Calculated properties

[r²SCAN+rVV10] monoclinic Cu3Si2Bi3 (Pm): atomic volume = 21.4 Å³/atom
[r²SCAN] Ruddlesden–Popper Sr3Ru2O7 (Ccce): atomic volume = 13.1 Å³/atom; vs experimental value: Sr3Ru2O7 (I4/mmm): volume = 12.96 Å³/atom (diffraction)
[r²SCAN+rVV10] triclinic YReNSeF2 (P-1): atomic volume = 14.6 Å³/atom
[r²SCAN] orthorhombic lanthanum iron oxide (LaFe3O6) (Iba2): atomic volume = 12.1 Å³/atom
[r²SCAN] tetragonal Sc-Cr-Zn compound ScCr2Zn (P4mm): atomic volume = 15.8 Å³/atom
[r²SCAN] Sr8CaAu6O12 (C2/m): atomic volume = 18.2 Å³/atom
[r²SCAN+U] Ni2MoO6 (P-1): atomic volume = 11.8 Å³/atom
[r²SCAN+U] tavorite-type LiNi(SO4)F: atomic volume = 10.8 Å³/atom